Calculated properties

PBE run on HfWO4 (P4/mmm) finished: mean atomic volume = 10.5 Å³/atom
r2SCAN+SOC run on Ge7C (Amm2) finished: calculated energy band gap = 0.00 eV
r2SCAN+D3(BJ)-ATM run on Ca3Ag3AsP2 (P-62m), P-62m-ordered, unlike-pair fraction 67% finished: mean atomic volume = 20.1 Å³/atom
PET-OMAD-S (machine-learned potential) run on In2GaP3 (Imm2), +0.8% uniaxial strain along [010] finished: strain-induced change in total energy = 0.428 meV atom⁻¹, applied uniaxial stress (σ > 0 for tension) = 0.726 GPa
r²SCAN run on Au2Ag7Sn3 (Amm2), +3.6% shear strain between [010] and [100] (remark: doubtful) finished: electronic density of states near the Fermi level (within about 0.4 eV) = 0.273 states/eV per atom
PBEsol run on In3NAs2 (Imm2), (001) plane strained biaxially by +3%, remaining dimensions unchanged finished: calculated energy band gap = 0.00 eV
PET-OMat-S (machine-learned potential) run on RePt2Ni (P4/mmm) finished: mean atomic volume = 14.3 Å³/atom
MACE-MPA-0 (machine-learned potential) run on Ga2InC2 (I4/mmm) finished: mean atomic volume = 13.7 Å³/atom
PBEsol run on half-Heusler NbFeBi (F-43m) finished: lowest optical-branch frequency at the BZ center (negative for an imaginary mode) = 181.9 1/cm, orientationally averaged electronic relative permittivity εr,∞ = 26.20, mean long-wavelength refractive index = 5.119, birefringence (ne − no) = 0.000
PBEsol run on Bi (P63/mmc) finished: electronic density of states near the Fermi level (within about 0.2 eV) = 0.604 states/eV per atom, average Fermi velocity = 12.41 10⁵ m/s, E − E(C2/m) = 59.10 meV atom⁻¹
PBE run on ordered Ta0.25Nb0.75C (P-6m2) finished: mean atomic volume = 13.2 Å³/atom
HSE06 run on InPb2NbO6 (P4/mmm) finished: calculated direct band gap = 2.750 eV
PBE run on iron trigallide (FeGa3) (P42/mnm) finished: unit cell dimension a = 6.266 Å, lattice parameter c = 6.566 Å, density = 6.827 g/cm3, mean nearest-neighbour (NN) spacing = 2.382 Å, min. Ga–1NN distance = 2.366 Å, maximum distance from Ga to its first-shell neighbors = 2.499 Å; vs lab value: a = 6.266, c = 6.559 Å (Guinier X-ray powder diffraction)
PBE run on Ni4AgCuBi2 (Pm) finished: mean atomic volume = 16.5 Å³/atom
PBEsol run on ordered Cd0.5Mg0.5Te (P3m1), (0001) biaxial strain, ε = +0.8% finished: electron effective mass m* = 0.11 m_e
MACE-MPA-0 (machine-learned potential) run on ordered In0.25Ga0.25Al0.5Sb (Pm) finished: isotropic shear modulus μ (Hill approximation) = 22.76 GPa, E_Hill = 58.92 GPa
PBEsol run on Pb2HfTiO6 (I4mm), +2% biaxial strain in the (100) plane finished: hole conductivity effective mass (directional harmonic mean) = 0.513 m_e, strain-induced change in total energy = 6.914 meV atom⁻¹, half-trace of the in-plane stress tensor (compression negative) = 4.343 GPa
rev-vdW-DF2 run on As2SiWO8 (Pm) finished: unit cell dimension a = 4.874 Å, lattice constant b = 6.787 Å, lattice parameter c = 5.358 Å, density = 4.592 g/cm3, mean nearest-neighbour (NN) spacing = 1.740 Å, β (conventional cell) = 92.24 deg
PBEsol run on SrCaHfPbO6 (F-43m) (remark: doubtful) finished: hole conductivity effective mass (directional harmonic mean) = 1.222 m_e
RPBE run on BaB2S4 (Cc) finished: electron effective mass m* = 1.23 m_e
PBE run on SrEu3O4 (Pm-3m), lattice parameters set to BaEu3O4 values finished: calculated energy band gap = 0.00 eV
LAK run on Sn4SSe2Te (Pm) (remark: doubtful: it includes the strain energy of another functional's geometry) finished: E_f = -0.32 eV/atom
optB88-vdW run on ordered Sn0.2Si0.8C (Cm) (remark: doubtful: it includes the strain energy of another functional's geometry) finished: E_f = 0.02 eV/atom
PBE+D3(BJ) run on iron diselenide (FeSe2) (Pa-3) finished: isotropic shear modulus μ (Hill approximation) = 110.2 GPa, E_Hill = 260.9 GPa, E − E(Pnnm) = 14.82 meV atom⁻¹, Hill-averaged Poisson ratio = 0.183, longitudinal sound velocity vl (polycrystalline) = 6.111 km/s, polycrystalline shear wave velocity = 3.805 km/s